Q: What does MS-PBEl give for MgTiAg4 (Cmmm, no. 65)?
A: The atomic volume is 17 Å³ per atom.

Q: What does vdW-DF give for Ba3NiO4 (R-3c) (+0.5% biaxial strain in the (0001) plane)?
A: The magnetic moment is 0.2 Bohr magnetons per atom.

Task: estimate the PBEsol result for Ti3MoCo4 (R-3m).
Answer: heat of formation -0.2 eV atom⁻¹

Task: estimate the LDA result for In6PAs2Sb3 (P1, no. 1) (remark: doubtful: it includes the strain energy of another functional's geometry).
Answer: heat of formation -0.1 eV atom⁻¹

Q: What does r2SCAN give for ZrB12 (Fm-3m, no. 225)?
A: The mean density of states in a window of roughly ±0.4 eV centred on E_F is 0.096 states/eV per atom.

Experimentally, unstrained LiMnAs (P4/nmm) has a volume of 18.72 Å³/atom (diffraction).
Q: What does PET-OMat-S (machine-learned potential) give for LiMnAs (P4/nmm, no. 129) (-1% biaxial strain in the (100) plane)?
A: The atomic volume is 15 Å³ per atom.

Q: What does MACE-MPA-0 (machine-learned potential) give for Bi2Te3O10 (C2/c, no. 15) (-2.25% biaxial strain in the (001) plane, other dimensions held) (remark: doubtful: it relaxed to a cell whose proportions differ from the given one's by over 8%)?
A: The ΔE vs. the undeformed cell is 3.598 meV atom⁻¹ and the ⟨σ_∥⟩ (tension positive) is -1.597 GPa.

Task: estimate the r2SCAN result for MnFe2PtNi2 (C2/m, no. 12).
Answer: magnetic moment 1.9 Bohr magnetons per atom